Calculated properties

With r2SCAN, we obtain for orthorhombic Ge1 La1 Pd1 (Pnma, no. 62) a volume of 22.2 Å³/atom. Calculations on Th3CTe (Cmcm) with r2SCAN yield a volume of 26.8 Å³/atom. Calculations on orthorhombic Ca1 Ge1 N2 (P2_12_12_1, no. 19) with LDA yield a volume of 12.5 Å³/atom. Calculations on double perovskite Ba2CdWO6 with r2SCAN yield a volume of 14.6 Å³/atom. With HSE06, we obtain for cubic Cu1 F6 K2 Li1 (Fm-3m, no. 225) a volume of 12.7 Å³/atom. Calculations on hexagonal Ac1 Ni1 (P6_3/mmc, no. 194) with PBEsol yield a volume of 27.4 Å³/atom. With r2SCAN, we obtain for cubic Os2 Pa1 (Fd-3m, no. 227) a volume of 17.9 Å³/atom. Calculations on trigonal F2 O1 Sr2 (P-3m1, no. 164) with r2SCAN yield a volume of 16.6 Å³/atom. With rev-vdW-DF2, we obtain for triclinic Cl6 O1 S1 W1 (P1, no. 1) a volume of 24.5 Å³/atom. Calculations on monoclinic Bi1 Cl2 In1 S2 (P2_1/m, no. 11) with optB86b-vdW yield a volume of 25.4 Å³/atom. Calculations on orthorhombic Co1 Cs1 H5 Rb1 (Amm2, no. 38) with r2SCAN yield a volume of 17.4 Å³/atom. Calculations on LiHF2 (Pnnm) with r2SCAN yield a volume of 7.8 Å³/atom. Calculations on cubic Ag1 Au2 Zn1 (Fm-3m, no. 225) with r2SCAN yield a volume of 16.6 Å³/atom. With HSE06, we obtain for trigonal Li1 Na3 O6 Ti2 (P3_112, no. 151) a volume of 10.3 Å³/atom. With r2SCAN+rVV10, we obtain for trigonal Se2 Te1 (P-3m1, no. 164) a volume of 27.4 Å³/atom. Calculations on monoclinic Mg2 P2 Zn1 (P2/m, no. 10) with r2SCAN yield a volume of 18.3 Å³/atom. With r2SCAN+rVV10, we obtain for tetragonal Ac1 Bi2 Cu1 (P4/nmm, no. 129) a volume of 28.3 Å³/atom. With r2SCAN, we obtain for cubic Lu1 Na1 Si1 (F-43m, no. 216) a volume of 25.5 Å³/atom. With PBE, we obtain for tetragonal Ga2 Ir2 La1 (I4/mmm, no. 139) a volume of 19.1 Å³/atom. Calculations on monoclinic Br9 K2 Nb3 (C2/m, no. 12) with r2SCAN+rVV10 yield a volume of 28.9 Å³/atom. With r2SCAN, we obtain for hexagonal C2 In1 S1 Zr4 (P-6m2, no. 187) a volume of 17.0 Å³/atom. With r2SCAN, we obtain for cubic H6 Rb2 Si1 (Fm-3m, no. 225) a volume of 14.8 Å³/atom. Calculations on Hf3Co2Ru (P-3m1) with r2SCAN yield a volume of 16.3 Å³/atom. Calculations on PbGa2O4 (Ama2) with r2SCAN yield a volume of 15.2 Å³/atom. Experiment gives PbGa2O4 (Ama2) a volume of 15.07 Å³/atom (diffraction).